{"compound": "Ga2NP", "space_group": "Pmn21", "method": "PBEsol", "volume [Å³ per atom]": 15.3}
{"compound": "FeNiO2", "space_group": "P4/mmm", "method": "PBE", "volume [Å³ per atom]": 9.8}
{"compound": "KBrF6", "space_group": "R-3", "method": "MACE-MPA-0+D3(BJ) (machine-learned potential)", "volume [Å³ per atom]": 16.5}
{"compound": "Sn4As3", "space_group": "R-3m", "method": "PET-OMat-S (machine-learned potential)", "volume [Å³ per atom]": 26.3, "measured": "volume = 24.76 Å³/atom (diffraction)"}
{"compound": "PdNi", "space_group": "R-3m", "method": "MACE-MPA-0 (machine-learned potential)", "volume [Å³ per atom]": 13.3}
{"compound": "SnSi3Ge4", "space_group": "P-43m", "method": "PET-OMAD-S (machine-learned potential)", "volume [Å³ per atom]": 22.9}
{"compound": "Mn2CdSi", "space_group": "P4/mmm", "method": "PBEsol", "volume [Å³ per atom]": 13.4}
{"compound": "zinc-blende SiSn", "method": "PBEsol", "volume [Å³ per atom]": 26.9}
{"compound": "AlGaSb2", "space_group": "P-4m2", "method": "PET-MAD-S 1.6 (machine-learned potential)", "volume [Å³ per atom]": 29.3}
{"compound": "Ag2PbGeS4", "space_group": "Aem2", "method": "MACE-MPA-0 (machine-learned potential)", "volume [Å³ per atom]": 25.4}
{"compound": "InSn3", "space_group": "Fm-3m", "method": "r²SCAN", "remark": "doubtful: the k-mesh, or the interpolation on it, may be too coarse", "volume [Å³ per atom]": 27.3}
{"compound": "YScCu2", "space_group": "P4/mmm", "method": "PBE", "volume [Å³ per atom]": 19.2}
{"compound": "Ba3GeO5", "space_group": "I4/mcm", "method": "PBE", "volume [Å³ per atom]": 18.3}
{"compound": "Mg4SeTe3", "space_group": "Cm", "method": "PET-OMat-S (machine-learned potential)", "volume [Å³ per atom]": 32.5}
{"compound": "GaBNSb", "space_group": "P3m1", "method": "PET-MAD-S 1.6 (machine-learned potential)", "volume [Å³ per atom]": 15.2}
{"compound": "Fe2Co2PdPtMn2", "space_group": "R3m", "method": "MACE-MPA-0 (machine-learned potential)", "volume [Å³ per atom]": 13.3}